Calculated properties

We ran PBE on La₂Ge (#194) and found that its elastic stiffness coefficient c33 is 81.25 GPa and its elastic stiffness coefficient c44 is 25.13 GPa.
When Ti2TaCo6Al3 (Pmm2) (+1.5% biaxial strain in the (001) plane) is calculated with MACE-MPA-0 (machine-learned potential), the average volume per atom is 12.9 Å3/atom.
We ran WC on KCuO (F-43m) and found that its wavenumber of the lowest-lying optical phonon at the Brillouin zone centre (negative if imaginary) is -41.91 cm-1.
We ran SevenNet-l3i5 (machine-learned potential) on CoAl₇ (#47) (+1.5% biaxial strain in the (001) plane) (remark: doubtful: it relaxed to a cell whose proportions differ from the given one's by over 8%) and found that its average volume per atom is 15.1 Å3/atom.
When CdZnSe2 (P63mc) is calculated with PET-OMat-S (machine-learned potential), the average volume per atom is 26.7 Å3/atom.
We ran rSCAN on ordered Ga₀.₅Al₀.₅Sb (#216) (remark: doubtful: it includes the strain energy of another functional's geometry) and found that its E − E(P4̄m2 ordering) is -0.836 meV per atom.
We ran LAK on HfGeSi2N4O2 (P1) and found that its average electron effective mass is 0.48 m0.
When Nb₂TaN₃ (#187) (on the lattice of Nb2VN3) is calculated with r²SCAN, the calculated band gap is 0.00 eV.
When low quartz (SiO₂) (-2.4% biaxial strain in the (0001) plane) is calculated with PBE, the average electron effective mass is 0.49 m0. Experiment gives SiO2 (amorphous) an electron mass of 0.5 m_e (film, tunnelling effective mass, thermally grown thin oxide, Fowler-Nordheim tunnelling).
When Nb₃Mo₄ (#12) is calculated with PBE, the ΔHf is -0.12 eV/atom.
When Mn5Si3 (P63/mcm) is calculated with MACE-MPA-0 (machine-learned potential), the average volume per atom is 11.8 Å3/atom. When Mn5Si3 (P63/mcm) is measured, the volume is 12.38 Å³/atom (diffraction).
When W2B (I4/mcm) (-2% biaxial strain in the (001) plane) is calculated with PBE, the average volume per atom is 12.2 Å3/atom. In the lab, unstrained W2B (I4/mcm) shows a volume of 12.26 Å³/atom (diffraction).
We ran SevenNet-l3i5 (machine-learned potential) on Pb₃ZrTi₂O₉ (#99) (remark: doubtful: it relaxed to a cell whose proportions differ from the given one's by over 8%; without LO-TO splitting) and found that its top zone-centre optical mode is 895 cm-1.
We ran LAK on LiAgH₂ (#166) (remark: doubtful: it includes the strain energy of another functional's geometry) and found that its ΔHf is -0.03 eV/atom.
We ran PBEsol on NiPd (#221) (remark: doubtful: the cell is unstable against strain in DFT) and found that its elastic stiffness coefficient c11 is 178.0 GPa, its elastic stiffness coefficient c12 is 212.9 GPa and its elastic stiffness coefficient c44 is 139.1 GPa.
We ran PBE on Na2YTe2F (Cmmm) and found that its average electron effective mass is 0.36 m0.